Computed values

[MS2] BiI4Li [#74] (remark: doubtful: it includes the strain energy of another functional's geometry): ΔE_f = -0.84 eV/atom
[vdW-DF-cx] Co3H4Ni [#221] (remark: doubtful: it includes the strain energy of another functional's geometry): ΔH_mix relative to NiH (Fm-3m) and CoH (Fm-3m) = 32.18 meV per atom
[RPBE] Mg2Si [#225], (111) slab, 11.0 Å thick: VBM depth below vacuum = 3.23 eV
[r2SCAN] AlInMgO4 [#74], neutral vacant In site (Va_In), calculated in a cell of 28 atoms: mean outward displacement of first-shell atoms from the defect site = 0.072 angstrom, maximum host-atom displacement Δr_max = 0.109 angstrom
[PBE] TiRuV2O6 [R3]: electronic density of states near the Fermi level (within about 0.4 eV) = 0.503 states/eV per atom, spin polarisation in the vicinity of the Fermi level = 70.66 %, maximum local spin moment = 1.391 Bohr magnetons
[PBEsol] NaO3Ta [#161]: average electronic part of the relative permittivity = 5.279, orientationally averaged refractive index in the long-wavelength limit = 2.298, signed birefringence (n_ε − n_ω) = 0.017
[r2SCAN] bcc In, (111) slab, 20.4 Å thick (remark: doubtful): surface energy σ = 0.27 J m-2 [experiment: In (phase not stated): mean surface energy = 0.674 J/m² (high temperature, printed temperature unit doubtful)]
[PBE] C14 SrMg2 [P63/mmc]: ΔE_f = -0.10 eV/atom [experiment: formation enthalpy = -21.3 kJ/mol, or -0.0737 eV/atom (MgZn2 type (C14), 298 K)]
[PBE+D3(BJ)] HgS3Sb [#2]: unit-cell parameter a = 6.471 angstrom, b = 6.522 angstrom, c = 7.637 angstrom, theoretical density = 5.436 g/cm³, average nearest-neighbor distance = 2.393 angstrom, mean layer spacing = 6.922 angstrom
[PBEsol] GeHf2O8Si [#119], neutral vacant Hf site (Va_Hf) (site 2 of 2), calculated in a cell of 48 atoms: mean outward displacement of first-shell atoms from the defect site = 0.119 angstrom, maximum host-atom displacement Δr_max = 0.309 angstrom
[PBEsol+D3(BJ)-ATM] GaIn3P3Sb [#160]: B_0 = 67 GPa
[PBE] rutile O2Sn, (001) slab, 4.9 Å thick: CBM depth below vacuum = 5.74 eV [experiment: O2Sn (P42/mnm): electron affinity = 4.8 eV]
[PBEsol] rock-salt BaSe: mean atomic volume = 35.6 Å³ per atom [experiment: volume = 35.94 Å³/atom (diffraction)]
[PBE] NbO4Y [#13], (001) slab, 7.9 Å thick (remark: doubtful: it includes the strain energy of another functional's geometry): surface energy σ = 0.74 J m-2
[PBEsol] N2TaW [#187], (11-20) slab, 7.2 Å thick: electronic density of states near the Fermi level (within about 0.2 eV) = 0.441 states/eV per atom
[r2SCAN] PtS [#131], Fe atom occupying a Pt lattice site (Fe_Pt), 1 in every 16 substituted: unit-cell parameter a = 3.492 angstrom, c = 6.105 angstrom, average nearest-neighbor distance at the 4-coordinate dopant site = 2.286 angstrom, ΔV_atom/V_atom = -0.341 %
[r2SCAN] MoN2Ti3 [#44], (010) slab, 6.2 Å thick: surface energy σ = 1.99 J m-2
[r2SCAN] ordered Sc0.8In0.2N [#166], neutral antisite In on the Sc sublattice (In_Sc) (site 2 of 2), calculated in a cell of 30 atoms: mean outward displacement of first-shell atoms from the defect site = 0.051 angstrom, maximum host-atom displacement Δr_max = 0.071 angstrom
[PBE+D3(BJ)] BiBr2P2V [#6]: unit-cell parameter a = 5.758 angstrom, b = 3.664 angstrom, c = 6.771 angstrom
[revTPSS] chalcopyrite LiInSe2 [I-42d] (remark: doubtful: it includes the strain energy of another functional's geometry): ΔE_f = -0.89 eV/atom
[PBE] PtSeTe [#156], (11-20) slab, 3.9 Å thick: CBM depth below vacuum = 4.14 eV
[rev-vdW-DF2] GeSb2Se2Te2 [#160], 2D slab, 1-layer: calculated direct band gap = 0.374 eV
[AM05] AlCuNi [#44], (010) slab, 6.6 Å thick: electronic density of states near the Fermi level (within about 0.2 eV) = 0.538 states/eV per atom
[PBEsol] Cu3Sn [#194], (0001) slab, 4.3 Å thick: workfunction = 4.45 eV
[HSE06] PbBr2, Sb substituting for Pb in a sheet, 11.1% Sb (remark: doubtful): total spin moment per cell = 1 Bohr magnetons
[PBE] Ga4SSeTe6Tl4 [#38]: average nearest-neighbor distance around S (CN = 2) = 2.330 angstrom
[PBE] BaSrHgAs2 [P3m1], (11-20) surface, 4.6 Å film: CBM depth below vacuum = 3.15 eV
[LDA] AlB12InMg4 [#71] (remark: doubtful: it includes the strain energy of another functional's geometry): ΔH_mix relative to Mg2AlB6 (P6/mmm) and Mg2InB6 (P6/mmm) = 25.60 meV per atom
[PBEsol] SnSi2 [Cm]: B_0 = 70 GPa
[PBEsol] ordered Mg0.75Zn0.25S [#187], Li atom occupying a Zn lattice site (Li_Zn), 1 in every 4 substituted: unit-cell parameter a = 4.231 angstrom, c = 10.57 angstrom, average nearest-neighbor distance at the 5-coordinate dopant site = 2.588 angstrom, ΔV_atom/V_atom = 0.429 %
[PBEsol] SbVTe4 [Pmn21]: ΔE_f = -0.07 eV/atom
[PBE+D3(BJ)] ordered W0.25Mo0.75S2 [#25], Bi atom occupying a Mo lattice site (Bi_Mo) (site 2 of 3), 1 in every 6 substituted (remark: doubtful): total spin moment per cell = 0.100 Bohr magnetons, maximum local spin moment = 0.022 Bohr magnetons